Computed values

Measurements on CoSi2 (Fm-3m) find a volume of 12.87 Å³/atom (diffraction). fluorite-type cobalt disilicide was studied in RPBE, where its atomic volume equals 13.0 A^3/atom.
RbAu4Cd6 in P-6m2 was studied in PBEsol, where its atomic volume equals 22.2 A^3/atom.
monoclinic Mo2Ru3Co in Cm, #8 was studied in SevenNet-l3i5 (machine-learned potential), where its atomic volume equals 14.1 A^3/atom.
trigonal K2AgCl3 in P-3m1, #164 was studied in PET-MAD-S 1.6 (machine-learned potential), where its atomic volume equals 27.2 A^3/atom.
Within PBE, trigonal MgCd2Se2Te in P3m1, #156 is found to have an atomic volume of 31.2 A^3/atom.
Within revTPSS, rhombohedral Pb4CdSeTe4 in R3m, #160 is found to have an atomic volume of 31.6 A^3/atom.
tetragonal Nd2Ni6As5 in I4/mmm, #139 was studied in PBE, where its atomic volume equals 16.1 A^3/atom.
Within PET-OMat-S (machine-learned potential), hexagonal RuIr in P-6m2, #187 (ε_biax = +1% in the (10-10) plane) is found to have an atomic volume of 14.3 A^3/atom.
Within MACE-MPA-0 (machine-learned potential), ZrTi3N4 in C2/m (+1% biaxial strain in the (010) plane) is found to have an atomic volume of 10.4 A^3/atom.
tetragonal SnGeC14 in P-4m2, #115 (pressurized to 8 GPa) was studied in PBE, where its atomic volume equals 7.5 A^3/atom.
hexagonal LaFe3Si2 in P6/mmm, #191 was studied in PBEsol, where its atomic volume equals 14.4 A^3/atom.
In experiments on unstrained SnO2 (P42/mnm), the volume is 11.92 Å³/atom (diffraction). rutile tin dioxide (ε_biax = -3% in the (001) plane) was studied in PET-OMat-S (machine-learned potential), where its atomic volume equals 12.2 A^3/atom.
rhombohedral LiWO2 in R-3m, #166 was studied in PET-OMAD-S (machine-learned potential), where its atomic volume equals 8.9 A^3/atom.
orthorhombic Sn2Zn3O5 in Imm2, #44 was studied in SevenNet-l3i5 (machine-learned potential), where its atomic volume equals 15.0 A^3/atom.
tetragonal Zn2TiSiO6 in P4/mmm, #123 was studied in rigid-ion Morse (force field), where its atomic volume equals 10.1 A^3/atom.
When Ag2Se (P212121) is measured, the volume is 19.80 Å³/atom (diffraction). Within SevenNet-0 (machine-learned potential), Ag2Se in Pn-3m is found to have an atomic volume of 31.2 A^3/atom.
Within PBEsol, Ge7Si3 in R3m is found to have an atomic volume of 21.9 A^3/atom.
monoclinic AlIn3Sb4 in Cm, #8 was studied in PET-OMat-S (machine-learned potential), where its atomic volume equals 34.9 A^3/atom.
Experiment gives ScAlO3 (Pnma) at ambient pressure a volume of 9.30 Å³/atom (293 K, diffraction). rhombohedral ScAlO3 (scandium aluminate) in R3c, #161 (pressurized to 2.5 GPa) was studied in PBE, where its atomic volume equals 9.9 A^3/atom.
monoclinic TaNbMo4P6 in Cm, #8 (ε_biax = -3% in the (100) plane) was studied in r²SCAN, where its atomic volume equals 14.4 A^3/atom.
hexagonal Ru2Si in P6_3/mmc, #194 (pressurized to 16 GPa) was studied in rev-vdW-DF2, where its atomic volume equals 12.6 A^3/atom.
SiGe in C2/c was studied in PBEsol, where its atomic volume equals 19.3 A^3/atom.
Within PBE, L12 Ni3Pt in Pm-3m is found to have an atomic volume of 12.3 A^3/atom.
In the lab, unstrained GaN (P63mc) shows a volume of 11.52 Å³/atom (diffraction). Within Stillinger-Weber (force field), alpha-gallium nitride (ε_biax = +0.75% in the (0001) plane) is found to have an atomic volume of 11.6 A^3/atom.